DFT results

[PBE] LaYNb2O8 (I-4): density = 5.565 g/cm³, average nearest-neighbor distance ⟨dNN⟩ = 1.964 Å, a-axis length = 5.323 Å, c lattice constant = 11.41 Å, mean bond length between the Y site and its 8 nearest neighbours = 2.404 Å
[PET-OMat-S (machine-learned potential)] MgAg5P (P4/mmm): elastic modulus C44 = 22.43 GPa, Poisson's ratio νH in the Hill approximation = 0.369, aggregate compressional wave velocity VP = 3.707 km/s, vt (polycrystal) = 1.688 km/s, elastic Debye temperature θD = 214.3 K
[LDA] Li2TaNbO6 (R-3), +2.4% uniaxial strain along [0001]: strain energy = 3.993 meV per atom, uniaxial stress (+ tensile, − compressive) = 5.589 GPa
[MACE-MPA-0 (machine-learned potential)] CrTaN2 (R-3m): lowest ω_opt(Γ) (< 0 if imaginary) = 31.96 cm^-1
[LDA] MgPb2S3 (Pmn21): V/N = 23.5 Å^3/atom
[PBE] NaNiFeAs2 (I-4m2): E_form = -0.32 eV per atom
[PBE+D3(BJ)] HfS3 (P21/m), (001) plane strained biaxially by +4.5% (remark: without LO-TO splitting): highest optical phonon frequency at Γ = 518 cm^-1; vs expt.: unstrained HfS3 (P21/m): highest zone-centre phonon 525 cm⁻¹ (Bu diatomic S-S stretch, infrared transmission)
[PBE] anatase TiO2 (I41/amd), -2% strain applied along the [110] axis (remark: without LO-TO splitting): highest optical phonon frequency at Γ = 620 cm^-1; vs expt.: unstrained TiO2 (anatase, I41/amd): highest zone-centre phonon 639 cm⁻¹ (powder, Raman)
[SevenNet-l3i5 (machine-learned potential)] MnZn4S5 (P3m1): E_form = -0.76 eV per atom
[PBEsol] MnCoPtNi (Pmmm) (remark: doubtful: it includes the strain energy of another functional's geometry): E_form = -0.12 eV per atom
[r2SCAN+rVV10] 1T-HfS2: calculated band gap = 1.35 eV; vs expt.: band gap 2.0 eV (1T layered)
[PBE] AuPdSn2 (P-3m1): DOS near EF (about ±0.2 eV) = 0.348 states/eV per atom, Fermi-surface average of vF = 9.544 10⁵ m/s
[PBE] CoPt2PdSi4 (Pm), +2% biaxial strain in the (100) plane: a-axis length = 5.365 Å, unit-cell edge length b = 3.577 Å, c lattice constant = 6.115 Å, density = 9.449 g/cm³, average nearest-neighbor distance ⟨dNN⟩ = 2.390 Å, minimum first-shell distance around Pt = 2.420 Å
[PBE] ordered In0.25Al0.75N (P3m1): V/N = 11.9 Å^3/atom
[PBE] W3MoS4Se4 (Pm), uniaxially strained by +1.5% along [010], zero transverse strain: calculated band gap = 0.73 eV
[MACE-MPA-0 (machine-learned potential)] ordered PbSe0.2Te0.8 (R-3m): V/N = 34.3 Å^3/atom
[PET-OMAD-S (machine-learned potential)] In2AlAs3 (I-4m2): V/N = 26.3 Å^3/atom
[PET-MAD-S 1.6+D3(BJ) (machine-learned potential)] InGaSSe (P-3m1), +3.6% biaxial strain in the (0001) plane, other dimensions held: strain energy = 20.74 meV per atom, half-trace of the in-plane stress tensor (compression negative) = 3.362 GPa
[PBEsol] cubic antiperovskite La3AlN: lowest ω_opt(Γ) (< 0 if imaginary) = 75.52 cm^-1
[PET-OMAD-S (machine-learned potential)] GaAlNP (P3m1): lowest ω_opt(Γ) (< 0 if imaginary) = 69.81 cm^-1
[PBEsol] Bi5Sb3S12 (Pm): calculated band gap = 1.11 eV
[PBEsol] Li3Co2NiO6 (C2/m): a-axis length = 12.48 Å, unit-cell edge length b = 2.808 Å, c lattice constant = 5.643 Å, density = 5.051 g/cm³, average nearest-neighbor distance ⟨dNN⟩ = 1.932 Å, conventional-cell β = 102.7 deg
[LDA] MnSO4 (Cmcm): directionally averaged hole effective mass (harmonic mean) = 1.234 mₑ, maximum local spin moment = 4.829 μB; vs expt.: ordered moment 4.8 μB (for Mn, at 4.2 K, by neutron diffraction, on a polycrystal)
[rev-vdW-DF2+U] Sc2CoFeO6 (R3): magnetization M = 0.10 μB per atom
[PBEsol] L10 NiFe (P4/mmm), -1.5% uniaxial strain along [001]: DOS near EF (about ±0.2 eV) = 0.650 states/eV per atom, Fermi-surface average of vF = 4.558 10⁵ m/s, spin polarisation near the Fermi level = -46.29 %, maximum local spin moment = 2.667 μB; vs expt.: unstrained Fe0.5Ni0.5 (alloy, Fm-3m): ordered moment 2.6 μB (for Fe, neutron diffraction and magnetometry)
[MACE-MPA-0 (machine-learned potential)] NbW3CN3 (Cm), +3% biaxial strain in the (001) plane, other dimensions held: strain energy = 44.12 meV per atom, half-trace of the in-plane stress tensor (compression negative) = 20.84 GPa
[optB88-vdW] La2MoSbSe2 (P-4m2), using the La2MoSbTe2 cell parameters: DOS near EF (about ±0.2 eV) = 0.946 states/eV per atom
[rev-vdW-DF2] Hf3Se4Te2 (P-3m1), using the Pt3Se4Te2 cell parameters (remark: doubtful): DOS near EF (about ±0.2 eV) = 0.204 states/eV per atom
[PBEsol] ordered In0.6Al0.4P (R3m), +0.8% strain applied along the [0001] axis: calculated lowest direct bandgap = 1.114 eV; vs expt.: In0.6Al0.4P (alloy, P63mc): band gap 2.23 eV (nanostructure, 300 K, photoluminescence)
[SevenNet-0+D3(BJ) (machine-learned potential)] Th2N2Se (I4/mmm): elastic modulus C44 = 8.81 GPa, Poisson's ratio νH in the Hill approximation = 0.363
[PBE] La2MnAlO6 (P4/mmm), at 8 GPa: V/N = 11.0 Å^3/atom
[PBEsol] ScInAl2O6 (R3), (0001) plane strained biaxially by -3% (remark: doubtful): directionally averaged hole effective mass (harmonic mean) = 1.464 mₑ